PBEsol gives a (11-20)-oriented ordered LiCl0.5Br0.5 surface (P3m1) (4.0 Å film) a conduction band minimum below the vacuum level of 1.93 eV.

Experimentally, CdTe (F-43m) has a formation enthalpy of -92 kJ/mol (298 K). BLYP predicts that hexagonal cadmium telluride (remark: doubtful: it includes the strain energy of another functional's geometry) has a heat of formation of -0.52 eV atom⁻¹.

PBEsol gives chlorine replacing sulfur (ClS) in ordered CdS0.5Se0.5 (P4/mmm) (1 in 8) a lattice parameter along the a axis of 3.911 Å, a unit-cell edge length c of 5.546 Å, an avg. dopant–NN distance (6 neighbors) of 2.894 Å and a change in cell volume per atom of 1.087 %.

optB88-vdW predicts that LaO6RuSr2 (R-3) (remark: doubtful: the gap is so narrow that the bands may be inverted) has an electron effective mass of 0.77 mₑ.

WC predicts that rock-salt HfC (Fm-3m) has a calculated band gap of 0.00 eV.

PBE gives Bi2LaLuPt2 (R3m) a lattice parameter along the a axis of 4.804 Å and a unit-cell edge length c of 23.85 Å.

r2SCAN+D3(BJ) gives a sheet of Sn2GeSe6 (C2/m) (1 layer) a calculated direct band gap of 0.674 eV.

r²SCAN gives a sheet of GeBiSbTe4 (Cm) (1 layer) (remark: doubtful) an ionization energy of 5.34 eV.

HSE06 gives BiSbS2I2 (Pmc21) a calculated direct band gap of 2.311 eV.

Measurements on Ga2O3 (C2/m) find a volume of 10.44 Å³/atom (273 K, diffraction). PBEsol+D3(BJ) predicts that alpha-gallium oxide (R-3c) has an average volume per atom of 9.7 Å³/atom.

r²SCAN gives a (0001)-oriented Cd3Sc surface (P63/mmc) (4.8 Å film) an average nearest-neighbor distance ⟨dNN⟩ of 2.969 Å, an extent of the slab's atomic coordinates along the surface normal of 2.893 Å and a minimum distance between any two atoms of 2.969 Å.

r²SCAN gives Si substituting for Ga (site 1 of 3) in Ga3Al2As5 (Cm) (1 in 9) a lattice parameter along the a axis of 7.002 Å, a b-axis length of 4.015 Å, a unit-cell edge length c of 16.43 Å, an avg. dopant–NN distance (4 neighbors) of 2.409 Å and a change in cell volume per atom of 0.245 %.

MACE-MPA-0 (machine-learned potential) predicts that As2CaCoNi (I-4m2) has a heat of formation of -0.62 eV atom⁻¹.

PBE gives AgCuZn2 (P4/mmm) an average volume per atom of 14.6 Å³/atom.

r²SCAN gives a (11-20)-oriented AlCuNi surface (P3m1) (4.0 Å film) (remark: doubtful: it includes the strain energy of another functional's geometry) a surface energy γ of 1.88 J/m2.

r²SCAN gives BaPtP (P213) a density of states within about 0.4 eV of the Fermi energy of 0.381 states/eV per atom.

r²SCAN gives a sheet of SnGeSe4 a conduction band minimum below the vacuum level of 5.60 eV.

LDA predicts that a (010)-oriented AuIn4PdSb4 surface (C222) (17.7 Å film) has a density of states within about 0.2 eV of the Fermi energy of 0.436 states/eV per atom.

PBE gives a (001)-oriented baddeleyite-type hafnium oxide surface (7.8 Å film) (remark: doubtful: the cells may differ in a second way, such as a distortion that only some of them made, so their differences needn't come from the stated change) an ionization energy of 7.17 eV.

SevenNet-0 (machine-learned potential) predicts that As4GaIn4P (Imm2) has an isotropic shear modulus μ (Hill approximation) of 20.30 GPa, a Young's modulus E in the Hill approximation of 53.22 GPa, a ν_VRH of 0.310, a HV (empirical estimate) of 3.066 GPa, a longitudinal sound velocity vl (polycrystalline) of 3.782 km s⁻¹ and a polycrystalline transverse sound velocity of 1.983 km s⁻¹.

SevenNet-0 (machine-learned potential) predicts that AlGa2Li3OS5 (Cm) has a heat of formation of -1.15 eV atom⁻¹.

PBE predicts that a (010)-oriented TaW surface (Cmmm) (9.3 Å film) has an average nearest-neighbor distance ⟨dNN⟩ of 2.745 Å, an extent of the slab's atomic coordinates along the surface normal of 6.971 Å and a minimum distance between any two atoms of 2.697 Å.

LDA predicts that a sheet of Sn3SSe5 (R3) (1 layer) has a hole conductivity effective mass (directional harmonic mean) of 0.377 mₑ.

r²SCAN gives the (10-11) surface of Ca2P (R-3m) (14.2 Å film) a work function of 2.54 eV.